First-principles data

crystal, space group, case, theory, remark, result, lab value
BiPd(11-20) slab, "P6_3/mmc, no. 194", 6.5 Å film, PET-MAD-S 1.6 (machine-learned potential), -, surface energy 0.8 J/m2, -
ordered Sr0.5Ca0.5, "Pm-3m, no. 221", -, PET-OMAD-S (machine-learned potential), -, bulk modulus 14 GPa, -
TiSiCO6, "P2, no. 3", -, DFT-PBE, -, calculated band gap 3.7 eV, -
SrH2, Fm-3m, "(111) surface, 10.2 Å film", HSE06@PBE, -, calculated band gap 2.6 eV, -
Co2B, "I4/mcm, no. 140", "Co-site Pd (Pd_Co), 25% Pd", PW91, -, density of states within about 0.4 eV of the Fermi level 1.042 states/eV per atom; spin polarisation near the Fermi level -50.85 %; net spin moment of the cell 2.857 μB; largest spin moment on one atom 0.975 μB, -
TaGe2, "P3_212, no. 153", -, DFT-PBE, -, lattice constant a 5.002 Å; lattice constant c 6.811 Å, -
PtCu5, "C2/m, no. 12", -, DFT-PBE, -, density of states at the Fermi level 0.359 states/eV per atom, -
TiS, P63/mmc, "neutral S interstitial, 36-atom cell, S-rich", DFT-PBEsol, -, formation energy 3.7 eV, -
Al3GaPBi2Sb, "Cm, no. 8", -, DFT-PBEsol, -, formation energy -0.1 eV/atom, -
KTlO, "C2/m, no. 12", -, DFT-r2SCAN, -, volume 23 Å³/atom, volume 23.41 Å³/atom (diffraction)
AgTlSe2(11-20) slab, "R3m, no. 160", 6.5 Å film, PBEsol+D3(BJ), -, electron affinity 5.1 eV, -
Cs2WCl6, -, "(110) film, about 7 Å thick", DFT-r2SCAN, -, density of states within about 0.2 eV of the Fermi level 1.526 states/eV per atom, -
2H-WS2, "P6_3/mmc, no. 194", "sheet, 3 layers", PW91, -, electron affinity 4.0 eV, "WS2 (R3m): electron affinity 3.62 eV (film, 1 layer, inverse photoemission with UPS)"
wurtzite InSb(10-10) slab, -, 4.0 Å film, DFT-PBEsol, -, calculated band gap 1.1 eV, "bulk InSb (ZnS type, F-43m): band gap 0.17 eV (298 K)"
covellite CuS, "P6_3/mmc, no. 194", "Cu-site Sb (Sb_Cu) (3-fold site), 5.56% Sb", DFT-r2SCAN, doubtful: the cell's symmetry or starting geometry may have kept it from a lower structure, density of states within about 0.4 eV of the Fermi level 0.311 states/eV per atom, -
MgTbPb, "F-43m, no. 216", -, DFT-PBEsol, -, largest spin moment on one atom 5.576 μB, "MgTbPb (I4/mmm): ordered moment 8.11 μB (for Tb, 2 K, neutron powder diffraction)"
Al2Cu, -, "(110) film, about 12 Å thick", DFT-PBE, -, density of states within about 0.2 eV of the Fermi level 0.344 states/eV per atom, -
BeZnSTe(11-20) slab, "R3m, no. 160", 7.8 Å film, DFT (LDA), -, electron affinity 3.7 eV, -
zircon-type LaVO4, -, -, DFT (LDA), -, volume 15 Å³/atom, LaVO4 (P21/c): volume 13.91 Å³/atom (diffraction)
Sn2SSe2Te, "P3m1, no. 156", "Te-site Sb (Sb_Te), under -1% of biaxial strain in the (0001) plane (on the ordered crystal's own axes), 1 in 4", PBE+D3(BJ), -, lattice constant a 3.816 Å; lattice constant c 12.15 Å; mean distance from the doped site to its 3 nearest neighbours 3.019 Å; change in volume per atom -0.138 %, -
ordered TiGe0.75Si1.25, "C2, no. 5", "Ge-site Sb (Sb_Ge) (site 2 of 3), 1 in 9", DFT (LDA), doubtful: it includes the strain energy of another functional's geometry, substitution energy 0.7 eV, -
WFeCo2P2, Pmn21, -, MACE-MPA-0 (machine-learned potential), -, lowest optical phonon at the zone centre (negative if imaginary) 89.67 cm⁻¹, -
GaAlNP, "Pm, no. 6", "N-site C (C_N) (next to 3 Al and 1 Ga), 1 in 8", DFT-PBEsol, -, lattice constant a 5.889 Å; lattice constant b 3.453 Å; lattice constant c 5.978 Å; mean distance from the doped site to its 4 nearest neighbours 2.010 Å; change in volume per atom -0.270 %, -
K5Ba2Sb3, "I4/mmm, no. 139", -, PBE+D4, -, hole mass (harmonic mean over directions) 0.541 m_e; highest zone-centre vibration of the computed cell 128.9 cm⁻¹, -
ordered InSe0.75S0.25, "Cm, no. 8", "sheet, 1 layer", PBE+D3(BJ), -, calculated smallest direct gap 1.752 eV, -
α-Si3N4, P31c, "S substituting for N (site 4 of 4), 1 in 16", DFT-PBEsol, -, lattice constant a 7.851 Å; lattice constant c 5.673 Å; mean distance from the doped site to its 3 nearest neighbours 2.174 Å; change in volume per atom 2.679 %, -
BP(11-20) slab, "R-3m, no. 166", 8.1 Å film, r2SCAN+D3(BJ)-ATM, -, surface energy 2.3 J/m2, -
MgZnHgTe3(100) slab, "Imm2, no. 44", 6.7 Å film, DFT-PBEsol, -, mean distance to the nearest neighbour 2.685 Å; distance between the film's outermost nuclei 5.076 Å; shortest distance between two atoms 2.593 Å, -
ullmannite-type PdSbS, P213, -, DFT-r2SCAN, -, lattice constant a 6.242 Å, a = 6.185 Å
MnGaSn, "P4/nmm, no. 129", -, DFT (LDA), -, volume 16 Å³/atom, -
TaAl(11-20) slab, "P-6m2, no. 187", 7.3 Å film, DFT-PBE, -, density of states within about 0.2 eV of the Fermi level 0.667 states/eV per atom, -
Fe3CoB2(110) slab, "Fmm2, no. 42", 5.4 Å film, DFT-r2SCAN, -, work function 4.1 eV, -